DFT-r2SCAN predicts that B1 Ni1 Rh5 Zr2 [I4mm, tetragonal] has a cell volume per atom of 14.0 Å3/atom.
derived from diffusion Monte Carlo on cohesion (with LDA's fixed nodes, against r²SCAN) predicts that zinc-blende BeSe [F-43m] has a cohesive-energy reduction from diffusion quantum Monte Carlo of 0.13 eV atom⁻¹.
DD-r²SCANH with spin-orbit coupling predicts that Ba3 O6 Y2 [I4/mmm, tetragonal] has a theoretical band-gap energy of 4.97 eV.
r²SCAN+rVV10 predicts that VS [P63/mmc] has a largest atom-resolved magnetic moment of 2.19 μ_B and a volume magnetization μ0M of 0.00 T.
r²SCAN+rVV10 gives Sr2MgMoO6 [I4/m] a ΔHf of -2.96 eV atom⁻¹.
PBE0 predicts that F6 Ti1 Tl2 [P-3m1, trigonal] has a theoretical band-gap energy of 6.41 eV.
DFT-r2SCAN predicts that PdHg [I41/amd] has a ρ of 14.51 g/cm3, a signed distance to the hull of all other phases (positive above) of 82 meV/atom, an E_coh per atom of 2.42 eV atom⁻¹ and an electronic density of states at the Fermi level N(EF) of 0.35 per eV per atom. Experiment gives PdHg (potarite, P4/mmm) a density of 14.88 g/cm³.
DFT-r2SCAN predicts that SrZrO3 (SZO) [Cmcm, orthorhombic] has a ΔHf of -3.58 eV atom⁻¹. Experiment gives SrZrO3 (orthorhombic perovskite, Pnma) a formation enthalpy of -1768 kJ/mol (powder, 298.15 K, emf third-law analysis combined with binary oxide data).